At the DFT-r2SCAN level, Cd1 Cu2 S2 Se2 Si1 (C2) shows a vt (polycrystal) of 2.409 km s⁻¹ and a θD from elastic constants of 293.0 K. At the HISS level, Nb7 Ru1 (Im-3m) (uniaxial strain ε = +4.5% along [001]) shows a DOS near EF (about ±0.2 eV) of 0.891 states/eV per atom, a strain-induced change in total energy of 21.38 meV atom⁻¹ and a longitudinal stress in uniaxial tension (+) or compression (−) of 9.888 GPa. According to PET-MAD-S 1.6+D3(BJ) (machine-learned potential), Cd1 S4 Sc2 (R-3m) has a minimum optical phonon frequency ω_min at the Γ point (imaginary modes negative) of 57.71 cm-1. According to LAK, Cu1 P1 Pt5 (P4/mmm) (uniaxial strain ε = +2.4% along [100]) has a DOS near EF (about ±0.2 eV) of 0.721 states/eV per atom. According to DFT-PBEsol, Al3 Nb1 Ru4 (P4/mmm) has a B0 of 234 GPa. At the PET-OMAD-S (machine-learned potential) level, SrSi2 (P4332) (remark: without LO-TO splitting) shows a top zone-centre optical mode of 419 cm-1. At the DFT-r2SCAN level, hexagonal LiO (P63/mmc) (-1.5% uniaxial strain along [1-100]) shows a mean atomic volume of 7.8 Å³/atom. Experimentally, unstrained LiO (P63/mmc) has a volume of 8.37 Å³/atom (diffraction). According to rev-vdW-DF2, La2PbI2 (R-3m) has a B0 of 21 GPa.